* black orthorhombic cesium lead iodide: HSE06 theoretical band gap 3.2 eV
* Ga2Al3P2Sb3 (R3m), at 3 GPa: r²SCAN theoretical band gap 0.8 eV
* CuIrSc2 (Fm-3m), +1.6% equibiaxial strain in (110): r²SCAN ρ 8.444 g/cc, average nearest-neighbor distance 2.775 Å, shortest Sc nearest-neighbour distance 2.773 Å, longest Sc bond length in the first coordination shell 2.838 Å, lattice strain Δd/d0 of the (110) planes -1.534 %
* ordered Sc0.25In0.5Al0.25N (R-3m), +1.2% equibiaxial strain in (0001): PBEsol unit-cell parameter a 3.201 Å, c lattice constant 30.68 Å, ρ 6.544 g/cc, average nearest-neighbor distance 2.215 Å, shortest Sc nearest-neighbour distance 2.225 Å, longest Sc bond length in the first coordination shell 2.225 Å
* PbLi2GeSe2S2 (Fmm2): r²SCAN (remark: doubtful) electron effective mass m* 0.41 m_0
* Cu8PtNi (P2/m): SevenNet-l3i5 (machine-learned potential) K0 160 GPa
* Al4Ni2TaTi (Pmm2), uniaxial [001] strain of -2%: r²SCAN longest Ni bond length in the first coordination shell 2.929 Å, mean lateral strain ε_lat 0.638 %
* BN (boron nitride) (P-6m2), uniaxial [0001] strain of +1.5%: rVV10 (remark: without LO-TO splitting) highest Γ-point phonon frequency 1328 cm-1 [lab value: unstrained BN (hexagonal, AA' stacking, P63/mmc): highest zone-centre phonon 1366 cm⁻¹ (Raman spectroscopy)]
* ordered Si0.75Ge0.25SSe (P1): SCAN (remark: doubtful: it includes the strain energy of another functional's geometry) alloy formation enthalpy from the P21/c parent compounds SiSSe and GeSSe 0.246 meV atom⁻¹
* Al2CaSe4 (I-42m): r²SCAN formation energy from the elements -1.3 eV per atom
* CdZn2BeS4 (P-42m): PBEsol ε(0) 9
* BaSrCuZn (R3m): r²SCAN volume 35 A^3/atom
* InPt5 (P-62m), +1.6% biaxial (0001) strain at constant perpendicular cell length: PBEsol (remark: without LO-TO splitting) highest Γ-point phonon frequency 170 cm-1
* Pt4InHf5 (C2/m): HSE06 volume 21 A^3/atom
* wurtzite aluminum arsenide: LDA energy difference ΔE with respect to the zincblende phase 5.06 meV atom⁻¹
* AgYCaSe3 (Cmcm): PBEsol formation energy from the elements -1.5 eV per atom
* Al2B3N5 (R3m), -0.75% equibiaxial strain in (0001): r²SCAN E(ε) − E(0) 1.852 meV atom⁻¹, avg. in-plane stress (+ = tension) -5.235 GPa
* SbTe5 (P2/m), +2% biaxial strain in the (001) plane: OFR2 volume 32 A^3/atom
* NiGe2 (Fm-3m): SevenNet-0 (machine-learned potential) VRH shear modulus G 17.26 GPa, E_VRH 48.98 GPa, elastic constant C11 126.7 GPa, elastic constant C12 87.20 GPa, elastic constant C44 15.77 GPa, Poisson's ratio νH in the Hill approximation 0.419
* Bi2Mn2Ba (I4/mmm), pressurized to 1.5 GPa: MACE-MPA-0 (machine-learned potential) (remark: without LO-TO splitting) highest Γ-point phonon frequency 165 cm-1
* AgIrSc2 (P4/mmm): MACE-MPA-0 (machine-learned potential) VRH shear modulus G 41.65 GPa, E_VRH 110.3 GPa, elastic constant C11 141.7 GPa, elastic constant C12 83.12 GPa, elastic constant C13 87.31 GPa, elastic constant C33 144.0 GPa
* GaIrS (Pmn21): HSE06 theoretical minimum direct energy gap 1.558 eV
* Pt3Zn (I4/mmm): optB88-vdW lowest ω_opt(Γ) (< 0 if imaginary) 82.81 cm-1
* CaAg4P2 (Cmmm), at 5 GPa: SOGGA volume 17 A^3/atom
* Ba2NF (R-3m), +0.8% equibiaxial strain in (0001): PBEsol lowest ω_opt(Γ) (< 0 if imaginary) -28.72 cm-1
* TiAg (Pmma), -2.4% biaxial strain in the (010) plane: LAK theoretical band gap 0.0 eV
* CuNiSr2Sb2 (P-6m2), -1.2% equibiaxial strain in (0001): HISS+SOC volume 25 A^3/atom
* ordered Cd0.25Zn0.75S0.75Te0.25 (P3m1), pressurized to 1 GPa: r²SCAN lowest ω_opt(Γ) (< 0 if imaginary) 38.75 cm-1
* AgPdY2 (Fm-3m): MACE-MPA-0 (machine-learned potential) (remark: without LO-TO splitting) highest Γ-point phonon frequency 121 cm-1
* MoTe3S8 (R-3m): rev-vdW-DF2 density of states within about 0.4 eV of the Fermi energy 0.406 states/eV per atom, spin polarization ratio near the Fermi energy 2.49 %, highest spin moment of any atom 0.293 μB
* Sc3AsS2 (Immm): HSE06 K0 102 GPa
* ZrTl2Cl4I2 (C2/m): SOGGA theoretical band gap 2.4 eV